Calculated properties

Formula & Space group & Case & Theory & Remark & Result & expt. \\
\hline
antiperovskite Mg3NAs & Pm-3m & - & DD-r2SCANH & - & calculated Eg (direct) 2.526 eV & - \\
inverse spinel magnesium orthostannate & Imma & - & MVS & - & calculated Eg (direct) 3.855 eV & - \\
monocalcium gallate (CaGa2O4) & P2_1/m & - & HSE06 & - & calculated Eg (direct) 5.239 eV & - \\
10H-SiC & P3m1 & at 8 GPa & GFN1-xTB (tight binding) & - & calculated Eg (direct) 3.001 eV & SiC (3C, F-43m) at ambient pressure: smallest direct gap = 6.0 eV (298 K) \\
potassium silver thallium oxide (KAgTl2O2) & Cm & - & r2SCAN+D3(BJ)-ATM & - & calculated Eg (direct) 1.189 eV & - \\
ordered Cs1.5Li0.5Mo0.5W0.5O4 & P3m1 & - & LDA & - & calculated Eg (direct) 4.371 eV & - \\
ordered Ga0.5Al0.5N & R-3m & under +4.5% shear between [0001] and [1-100] & DD-r2SCANH & - & calculated Eg (direct) 4.350 eV & - \\
bismuth tribromide (BiBr3) & C2/m & - & HSE06 & - & calculated Eg (direct) 3.451 eV & - \\
ordered Mg2Ta0.5Nb0.5N3 & Cm & - & r2SCANh & - & calculated Eg (direct) 4.045 eV & - \\
potassium gallium hydride (K2GaH5) & P4/mmm & - & DD-RSH-CAM & - & calculated Eg (direct) 3.902 eV & - \\
ordered In0.5Al0.5O & Cm & - & HSE06 & - & calculated Eg (direct) 1.188 eV & - \\
half-Heusler TiPtGe & - & - & GW (G₀W₀@HSE06) & - & calculated Eg (direct) 2.366 eV & - \\
aluminium niobate (AlNbO4) & Pnc2 & under uniaxial strain of +2.4% in the [100] direction & r2SCAN+rVV10 & - & calculated Eg (direct) 3.735 eV & - \\
ordered In0.5Al2.5N2P & R3 & - & HSE12 & - & calculated Eg (direct) 3.138 eV & - \\
potassium beryllium arsenide (KBe4As3) & P4/mmm & - & r2SCAN0 & - & calculated Eg (direct) 2.474 eV & - \\
Al2TeSe4 & I4/m & +2% (001) biaxial strain & DD-r2SCANH & - & calculated Eg (direct) 2.762 eV & - \\
MoSnS2Te2 & C2 & - & HSE06 & - & calculated Eg (direct) 1.338 eV; hole effective mass (harmonic mean over directions) 0.399 m₀ & - \\
Be3ZnS3Se & P3m1 & - & mTASK & - & calculated Eg (direct) 5.346 eV & - \\
ScNaF4 & P4/mmm & - & HSE06 & - & calculated Eg (direct) 7.942 eV & - \\
Sr2Cu2PAs & P-6m2 & - & HSE06 & doubtful & calculated Eg (direct) 1.080 eV & - \\
yttrium silver sulfide (YAgS2) & C2 & same cell size and shape as ScAgS2 & PBE0 & - & calculated Eg (direct) 3.184 eV & - \\
lanthanum scandium indium nitride (LaScInN3) & Imm2 & same cell size and shape as YScInN3 & HSE06 & - & calculated Eg (direct) 1.682 eV & - \\
Mg6SSe2Te3 & Pm & +2.4% (100) biaxial strain & r²SCAN & - & calculated Eg (direct) 2.612 eV & - \\
ordered MgS0.5Te0.5 & P3m1 & - & MVS & - & calculated Eg (direct) 2.686 eV & - \\
sodium barium phosphide (Na4BaP2) & R-3m & - & HSE06 & - & calculated Eg (direct) 1.582 eV & - \\
BeHgZn2S4 & R3m & -0.75% uniaxial strain along [1-100] & r²SCAN & - & calculated Eg (direct) 1.390 eV & - \\
YAuOSe & P4/nmm & - & revPBE0 & - & calculated Eg (direct) 2.095 eV & - \\
sodium aluminum sulfide (NaAlS2) & C2/c & - & PBEsol & - & calculated Eg (direct) 3.369 eV & - \\
Mg3Cd3Se2Te4 & P3m1 & +1% (0001) biaxial strain & HSE06 & - & calculated Eg (direct) 1.775 eV & - \\
Zr2PbGeS6Se2 & Cm & -0.5% (100) biaxial strain & HSE06+D3(BJ) & - & calculated Eg (direct) 1.279 eV & - \\
wurtzite indium(III) phosphide & P6_3mc & -1.5% (10-10) biaxial strain & HSE06 & - & calculated Eg (direct) 1.531 eV & InP (P63mc): band gap = 1.42 eV (nanostructure, 300 K, photoluminescence) \\
ordered Cd0.25Zn0.75S & R3m & - & GW (G₀W₀@r2SCAN) & - & calculated Eg (direct) 2.809 eV & Cd0.25Zn0.75S (alloy, P63mc): band gap = 3.2 eV (film, optical absorption) \\